DFT results

Within DFT (PBE), TiSiC2 [P3m1, trigonal] ((0001) in-plane biaxial strain of -1%) (remark: doubtful) is found to have an average electronic part of the relative permittivity of 14.20. BaSb2O6 [P-31m] was studied in DFT (PBEsol), where its a-axis lattice constant equals 5.335 Å, its c equals 5.750 Å, its ρ_calc equals 5.587 g/cc, its ⟨dNN⟩ equals 2.085 Å, its minimum first-shell distance around Ba equals 2.689 Å and its maximum distance from Ba to its first-shell neighbors equals 2.689 Å. When it is measured, a = 5.304, c = 5.76 Å (294 K, diffraction).